Simulation summary

Compound, Space group, Case, Functional, Cell volume per atom [Å^3/atom], expt.
Sn2VMo2Se10, P-3m1, -, rVV10, 24, -
In2AsSb, R3m, -, SevenNet-l3i5 (machine-learned potential), 33, -
C9H8BrNO2, P-1, -, r2SCAN+D4, 10, "volume = 11.08 Å³/atom (296 K, diffraction)"
K2TiN2, P-3m1, +1.2% biaxial strain in the (0001) plane, HSE06 hybrid DFT, 19, -
PdRh3Ni4As2P2, Amm2, -, DFT (PBEsol), 12, -
Cu4Co3IrTe8, R-3m, -, DFT (PBEsol), 24, -
Ti4NiAg, P4/mmm, -2% biaxial strain in the (110) plane, EAM (force field), 16, -
sulfur, P21/c, at 8 GPa, PET-OMat-S+D3(BJ) (machine-learned potential), 18, S (P21/c) at ambient pressure: volume = 24.41 Å³/atom (diffraction)
C6H8N2O3, C2/c, at 1.5 GPa, HSE06+D3(BJ), 8, "C6H8N2O3 (C2/c) at ambient pressure: volume = 9.15 Å³/atom (120 K, diffraction)"
aluminum monoxide, Imm2, -1% biaxial strain in the (010) plane, vdW-DF2, 15, -
Ga6AlN2As5, Cm, -, r2SCAN meta-GGA, 19, -
LaBiTe, P4/nmm, -, DFT (PBEsol), 31, -